Calculated properties

crystal  space group  case  observed  method  result
Cu4(SO4)Te  P2_1/c, #14  -  -  r²SCAN+rVV10  theoretical density 5.95 g cm⁻³; signed distance to the hull of all other phases (positive above) 21 meV/atom; cohesive energy 4.11 eV per atom; N(EF) 0.21 per eV per atom
CrTa17N9  Cm, #8  -  -  r2SCAN  modulus of rigidity 118 GPa; Young's modulus E 310 GPa
SrInN  Cmcm, #63  nonmagnetic calculation  -  r2SCAN  mean atomic volume 20.1 Å3/atom
Li3MnO2F2  Cc  -  -  HSE06  HSE06-calculated average altermagnetic (AM) splitting of opposite-spin bands 0.334 eV
Li4CoFeS4  Pm, #6  -  -  r2SCAN  total magnetic moment per atom 0.00 μ_B/atom
Sb4Se5S  P-1, #2  -  -  r²SCAN+rVV10  mean atomic volume 28.4 Å3/atom
Ru7B3  P63mc  -  superconducting temperature 3.3 K (by resistivity and AC susceptibility, on a polycrystal)  anisotropic Eliashberg theory in r²SCAN  Tc (anisotropic Eliashberg, r2SCAN) 11.9 K
ZrSi6  I4_1/amd, #141  -  -  r2SCAN  total magnetic moment per atom 0.00 μ_B/atom